Computed values

r²SCAN predicts that Ru3Pt2 [R-3m] has an energy of formation of -0.01 eV per atom. r²SCAN gives the (110) surface of PdAuIn2 [Fm-3m] a work function of 4.41 eV. r²SCAN gives Lu2MgO4 [Fd-3m] a shear modulus of 73 GPa and a Young's modulus of 186 GPa. r²SCAN predicts that SiS2 [C2/c] has a volume of 28.2 Å³ per atom. Measurements on SiS2 (I-42d) find a volume of 21.34 Å³/atom (diffraction). r²SCAN predicts that Na2S2O7 [P-1] has a volume of 12.7 Å³ per atom. Experimentally, Na2S2O7 (P-1) has a volume of 12.47 Å³/atom (diffraction). r²SCAN gives the (112) surface of NiPt5GaAl [P4/mmm] (remark: on (112), O next to Al, H to Pt) a barrier to splitting adsorbed H2O in r2SCAN of 0.47 eV, a transition-state energy for splitting H2O in r2SCAN of -0.15 eV and an energy of H2O's fragments side by side in r2SCAN of -0.91 eV. HSE gives MgBeSnO4 [Pnma] a volume of 9.9 Å³ per atom. RPA, on RPBE's structures predicts that the (10-10) surface of MnCoAs2 [P-3m1] (sites: 1) has an adsorption energy of H in the RPA of -0.31 eV, an adsorption energy of S in the RPA of -0.60 eV and an adsorption energy of H less that of S in the RPA of 0.28 eV. r²SCAN predicts that Ru3SeS5 [P21] has an energy of formation of -0.66 eV per atom. RPBE predicts that the (001) surface of Mn2Cu2Sn3 [Pnma] (remark: on (001), next to Cu and Mn) has an energy of H2's fragments side by side in RPBE of 0.01 eV. HSE06, as a correction to r²SCAN+rVV10 predicts that the (100) surface of GaClF2 [P21/c] (remark: the crystal distorts in a learned potential) has an ionisation energy by HSE06 of 9.44 eV and an electron affinity by HSE06 of 3.48 eV. HSE gives Mg2ZnO3 [P4/mmm] a net moment of 0.00 μB per atom. r²SCAN+rVV10 predicts that the (10-3) surface of Tl3PmCl6 [P21/c] has a surface energy of 0.27 J/m². r²SCAN predicts that Ba2HfOsO6 [Fm-3m] has a shear modulus of 92 GPa and a Young's modulus of 238 GPa. HSE06, as a correction to r²SCAN+rVV10 gives the (10-10) surface of hexagonal Dy(OH)3 [P6_3/m] (against: GaAs) (remark: 4f levels left out) an ionisation energy by HSE06 of 6.58 eV and an electron affinity by HSE06 of 1.04 eV. r²SCAN predicts that IrRe2O6 [P4_2/mnm] has an energy of formation of -1.33 eV per atom. r²SCAN predicts that the (010) surface of MgZnSi2N4 [Pc] has an ionization potential of 4.97 eV. r²SCAN gives ScHf4C5 [I4/m] a density of 10.87 g/cm³, an energy above competing phases of 29 meV/atom, a cohesive energy of 7.71 eV/atom and a states at Fermi level of 0.24 per eV per atom. r²SCAN gives a neutral Fe vacancy defect (Vac_Fe) in Fe3NiAl4 [P4/mmm] (Fe-rich) a defect formation energy of 0.11 eV. r²SCAN+U predicts that Co3As2O6 [Pbam] has a bulk modulus of 51 GPa. r²SCAN gives MoReB2 [I4_1md] an energy of formation of -0.30 eV per atom. r²SCAN predicts that CoHfN2 [P3m1] has a net moment of 0.00 μB per atom. r²SCAN gives Y3Hf2N5 [C2/m] a bulk modulus of 211 GPa. HSE gives BiBeB3O7 [Pc] a volume of 8.5 Å³ per atom. r²SCAN gives VRhIr2Pt2 [C2/m] a density of 18.04 g/cm³, an energy above competing phases of 45 meV/atom, a cohesive energy of 6.31 eV/atom and a states at Fermi level of 0.72 per eV per atom. r²SCAN gives ThHf2O6 [P2_1/c] an energy of formation of -3.83 eV per atom. r²SCAN+rVV10 predicts that Be2HfZrTe2 [P-3m1] has an energy of formation of 0.20 eV per atom. HSE predicts that LiAgCl2 [R-3m] has a theoretical band gap of 4.08 eV. r²SCAN gives the (112) surface of scheelite-type SrWO4 a surface energy of 0.64 J/m². HSE gives TlGeAsO6 [P2/m] a theoretical least direct gap of 2.50 eV and a theoretical band gap with spin-orbit coupling of 2.39 eV. r²SCAN gives Mo2Zn [P21/m] a shear modulus of 88 GPa and a Young's modulus of 229 GPa. r²SCAN predicts that RhIrPt [P-3m1] has a net moment of 0.00 μB per atom.